Simulation summary

According to DFT (r2SCAN), TiSnGe2O8 (Immm, no. 71) has a formation enthalpy of -2.2 eV atom⁻¹.

According to DFT-PBEsol, HfZr3SiN2 (C2, no. 5) has a near-Fermi-level density of states (DOS, window half-width ≈ 0.4 eV) of 0.528 states/eV per atom.

According to DFT (r2SCAN), the (001) surface of Cu2Al (I41/amd) (11.1 Å film) (remark: doubtful) has a WF of 4.5 eV.

At the hybrid DFT (HSE06) level, Ta3C2 (R-3m, no. 166) shows a calculated bandgap of 0.0 eV.

At the DFT (r2SCAN) level, the (001) surface of NpN (Fm-3m) (4.8 Å film) shows a magnetic moment of 1.9 μB/atom.

At the hybrid DFT (HSE06) level, the (10-10) surface of GaAl2P3 (P31m) (17.3 Å film) shows a calculated direct band gap of 2.467 eV.

According to hybrid DFT (HSE06), Hf substituting for V in MnBiVO5 (P1) (1 in 4) has a lattice parameter a of 5.353 angstrom, a cell length b of 7.101 angstrom, a lattice parameter c of 7.101 angstrom, a mean dopant–neighbour distance over the 4 closest atoms of 1.942 angstrom and a per-atom volume change ΔV/V_0 of 2.006 %.

At the r²SCAN+rVV10 level, the (11-20) face of Hf2PdNi3Al2 (P3m1, no. 156) (6.1-Å-thick slab) shows a WF of 4.5 eV.

At the GW (G0W0 from r²SCAN) level, a neutral gallium vacancy defect (site 1 of 2) in ordered In0.25Ga0.75N (Pmm2, no. 25) (supercell size: 32 atoms) (remark: doubtful) shows a calculated largest energy gap near the Fermi level of 0.686 eV. As measured, In0.25Ga0.75N (alloy, P63mc) has a band gap of 2.55 eV (film, 105 nm, 295 K, optical transmission).

According to r²SCAN+D3(BJ)-ATM, PtV2Te6 (C2/m) (remark: doubtful: it includes the strain energy of another functional's geometry) has a formation enthalpy of -0.4 eV atom⁻¹.

According to HSE12, the (010) face of Sr2GaSbP (P21/m, no. 11) (4.4-Å-thick slab) has a calculated direct band gap of 0.368 eV.

At the hybrid DFT (HSE06) level, a neutral W-on-Mo antisite in a sheet of WMo2O8 (33-atom cell) (remark: doubtful) shows a WF of 5.8 eV.